Task: estimate the LDA result for TaAl (P4/mmm).
Answer: V/N 16.0 Å³/atom

Task: estimate the AM05 result for AlBN2 (P3m1) (+2.4% biaxial strain in the (10-10) plane).
Answer: energy relative to the unstrained structure 16.43 meV per atom and avg. in-plane stress (+ = tension) 12.81 GPa

As measured, CaMgC2O6 (R-3) at ambient pressure has a highest zone-centre phonon of 1441 cm⁻¹ (295 K, Raman).
Q: What does PBEsol give for dolomite (CaMgC2O6) (12 GPa) (remark: without LO-TO splitting)?
A: The maximum zone-center phonon frequency (no LO-TO splitting) is 1502 cm⁻¹.

Q: What does PBEsol give for SiGe (P-6m2, no. 187)?
A: The Voigt–Reuss–Hill shear modulus is 55.90 GPa, the Hill-averaged Young's modulus is 136.4 GPa, the second-order elastic constant C11 is 166.5 GPa, the second-order elastic constant C12 is 45.53 GPa and the second-order elastic constant C13 is 29.44 GPa.

Q: What does PBEsol give for Au2Al3Ga (Pn-3m)?
A: The average DOS within approximately ±0.4 eV of the Fermi level is 0.295 states/eV per atom, the Voigt–Reuss–Hill shear modulus is 38.22 GPa, the Hill-averaged Young's modulus is 102.8 GPa, the maximum zone-centre phonon frequency ω_max of the modelled cell is 298.7 cm⁻¹, the energy of mixing ΔE_mix (reference states: AuGa2 and AuAl2, both in space group Fm-3m) is 6.135 meV per atom and the νH is 0.345.

Q: What does PBEsol give for Na3As-type trilithium phosphide (+1.5% biaxial strain in (11-20), no Poisson relaxation)?
A: The electron effective mass m* is 0.29 m_e.

Q: What does PBEsol give for TiTaC2 (I41/amd, no. 141)?
A: The V/N is 10.4 Å³/atom.

Task: estimate the LDA result for D022 niobium trialuminide (I4/mmm, no. 139).
Answer: average DOS within approximately ±0.2 eV of the Fermi level 0.131 states/eV per atom

Task: estimate the r2SCAN result for WIr2Ag (P4/mmm, no. 123).
Answer: V/N 15.4 Å³/atom

Q: What does PBE give for ditantalum silicide (Ta2Si) (I4/mcm, no. 140) (+1% isotropic strain within the (110) plane)?
A: The average DOS within approximately ±0.2 eV of the Fermi level is 0.566 states/eV per atom, the energy relative to the unstrained structure is 3.934 meV per atom and the avg. in-plane stress (+ = tension) is 3.838 GPa.

Q: What does PBE give for hexagonal tungsten monocarbide?
A: The average DOS within approximately ±0.2 eV of the Fermi level is 0.145 states/eV per atom.

Q: What does r2SCAN give for O3-NaScO2 (+2% biaxial strain in (0001), no Poisson relaxation) (remark: doubtful)?
A: The orientationally averaged effective hole mass (harmonic average) is 1.037 m_e.

Q: What does PBEsol give for GaBPSb (P3m1, no. 156)?
A: The electron effective mass m* is 0.32 m_e.

Q: What does PET-OMat-S (machine-learned potential) give for TiAgAl2 (P-6m2)?
A: The Voigt–Reuss–Hill shear modulus is 55.54 GPa, the Hill-averaged Young's modulus is 142.3 GPa, the second-order elastic constant C11 is 167.2 GPa, the second-order elastic constant C12 is 69.68 GPa, the second-order elastic constant C13 is 80.55 GPa and the second-order elastic constant C33 is 178.7 GPa.

Q: What does PBEsol give for TaVN (P3m1, no. 156)?
A: The bulk modulus K is 266 GPa.

In experiments on unstrained YZn (Pm-3m), the volume is 22.90 Å³/atom (diffraction).
Task: estimate the MACE-MPA-0 (machine-learned potential) result for CsCl-type YZn (under uniaxial strain of -3% in the [001] direction).
Answer: V/N 22.6 Å³/atom